Computed values

AlGe2TaO8 (I-4m2, No. 119) by DFT-LDA → density 6.473 g/cm3, avg. NN distance rNN 1.773 angstrom, lattice constant a 6.294 angstrom, unit cell dimension c 6.233 angstrom, average distance d_avg from Ge to the 4 nearest atoms 1.738 angstrom
K2AuBi (Cmcm, No. 63) by DFT (PBE) → density 5.446 g/cm3, avg. NN distance rNN 3.173 angstrom, lattice constant a 10.86 angstrom, b-axis length 7.923 angstrom, unit cell dimension c 6.863 angstrom, average distance d_avg from Au to the 2 nearest atoms 2.780 angstrom [experimental value: a = 10.632 Å (single crystal, single-crystal X-ray diffraction, on the paper's own axes)]
InGaAlPAs2 (Cc, No. 9) by DFT (PBEsol) → density 4.625 g/cm3, avg. NN distance rNN 2.429 angstrom, lattice constant a 7.004 angstrom, b-axis length 12.18 angstrom, unit cell dimension c 6.994 angstrom, conventional unit cell angle β 109.2 degrees
Al8As3PBi4 (R3m) by DFT (PBE) → density 4.903 g/cm3, avg. NN distance rNN 2.536 angstrom, lattice constant a 8.538 angstrom, unit cell dimension c 21.05 angstrom, average distance d_avg from As to the 4 nearest atoms 2.556 angstrom, average distance d_avg from P to the 4 nearest atoms 2.491 angstrom